DFT results

| Compound | Space group | System | Theory | Result | measured |
|---|---|---|---|---|---|
| Cd3 Te4 Tl2 | Ibam | - | DFT-PBE | theoretical band gap 0.78 eV | - |
| Au1 Cs1 S1 | Cmcm | - | DFT-PBE | theoretical band gap 1.86 eV | - |
| Cd2 Mg3 S5 | C2 | - | r²SCANh | theoretical least direct gap 3.54 eV; density 3.22 g/cm³; energy above competing phases 20 meV/atom | - |
| B2 Bi1 Ga1 O6 | R-3 | - | DFT-r2SCAN | electronic permittivity by r2SCAN 4.07 | - |
| I6 Mg1 Tl4 | Im-3m | - | r²SCAN+rVV10 | formation energy -0.78 eV per atom | - |
| SrMn2H6 | P6/mmm | - | DFT-r2SCAN | density 3.68 g/cm³; energy above competing phases -57 meV/atom; cohesive energy 2.79 eV/atom; states at Fermi level 0.20 per eV per atom | - |
| Al6 Er4 Pt7 | Im-3m | - | DFT-PBE | volume 17.9 Å³ per atom | - |
| LuCu2ScS4 | Pm | - | HSEsol | volume 18.5 Å³ per atom | - |
| Cr4 Fe1 Li1 Se8 | F-43m | - | DFT-r2SCAN | largest atomic moment 3.56 μB; magnetisation 0.28 T; lead of parallel spins over the best other order -75 meV per magnetic atom | - |
| Ba3 Ni1 O9 Ta2 | P-3m1 | - | constrained RPA (on PBEsol's bands without spin) | repulsion U in the frontier d bands by constrained RPA 3.3 eV; Hund's coupling J in the frontier d bands by constrained RPA 0.54 eV; ratio U/W of the frontier d bands by constrained RPA 10.23; ratio of the cost of moving an electron between two ions to its orbitals' spread by hopping 12.55 | - |
| Mg4 Ni6 P1 Si1 | R-3m | - | DFT-r2SCAN | density 5.51 g/cm³; energy above competing phases -9 meV/atom; cohesive energy 4.04 eV/atom; states at Fermi level 0.28 per eV per atom | - |
| Co8 Fe4 Ga1 Ge3 | Pm-3m | - | DFT-r2SCAN | density 8.85 g/cm³; energy above competing phases -3 meV/atom; cohesive energy 4.66 eV/atom; states at Fermi level 0.17 per eV per atom | - |
| K2PtIr2Te6 | R-3 | no spin | r²SCAN+rVV10 | volume 30.1 Å³ per atom | - |
| spinel CdCr2O4 | Fd-3m | - | r²SCAN+rVV10 | density 5.89 g/cm³; energy above competing phases -21 meV/atom; cohesive energy 5.06 eV/atom | density = 5790 kg/m³ |
| Bi2 Co1 La6 | P2_1/c | - | DFT-r2SCAN | formation energy -0.60 eV per atom | - |
| Cl7 Cs1 Na2 Pb2 | P4/mmm | - | DFT-r2SCAN | net magnetic moment 0.00 μB per atom | - |
| TlHgO2Cl | C2/m | - | DFT-HSE06 | formation energy -0.52 eV per atom | - |
| cryolite (Na3AlF6) | - | - | DFT-HSE06 | theoretical band gap 9.53 eV | - |
| Os1 V1 W1 | P-3m1 | - | DFT-r2SCAN | net magnetic moment 0.20 μB per atom | - |
| B1 I1 N2 Sr2 | P-6m2 | - | r²SCAN+rVV10 | mean electron effective mass 0.41 electron masses | - |
| KCrS2 | Fd-3m | - | DFT-PBE | volume 20.3 Å³ per atom | KCrS2 (R-3m): volume = 19.99 Å³/atom (diffraction) |
| Cd1 Cu4 Zr1 | F-43m | - | DFT-PBE | volume 14.8 Å³ per atom | - |
| Hg1 Li1 O4 V1 | I2_12_12_1 | - | DFT-r2SCAN | theoretical band gap 2.23 eV | - |
| SbAsTe3 | R3c | - | r²SCAN+rVV10 | density 5.26 g/cm³; energy above competing phases 96 meV/atom; cohesive energy 2.62 eV/atom | - |
| I1 Mg1 Se2 | P2 | - | r²SCAN+rVV10 | net magnetic moment 0.00 μB per atom | - |
| YPdGa2 | Cmcm | - | DFT-r2SCAN | shear modulus 55 GPa; Young's modulus 141 GPa | - |
| Cs6PtSeI2 | P4mm | - | DFT-HSE06 | theoretical least direct gap 2.42 eV | - |
| Ga2 Mn6 Sn4 Tm1 | P6/mmm | - | DFT-r2SCAN | formation energy -0.23 eV per atom | - |
| Li1 Mn1 Pt1 Sn1 | F-43m | - | a learned potential, on a structure that the potential relaxed and DFT didn't | volume by a learned potential, on a structure that it relaxed and DFT didn't 15.73 Å³ per atom; formation energy by a learned potential, on a structure that it relaxed and DFT didn't -0.583 eV per atom; energy above rivals by a learned potential, on a structure that it relaxed and DFT didn't -71 meV per atom | - |
| Ba1 O3 V1 | P2_1/m | - | r²SCAN+U | formation energy -2.88 eV per atom | - |
| Co1 Mg1 Si1 | P4_122 | no spin | DFT-r2SCAN | volume 13.2 Å³ per atom | - |
| La1 Na1 Os4 P4 | Cmmm | - | r²SCAN+rVV10 | volume 17.1 Å³ per atom | - |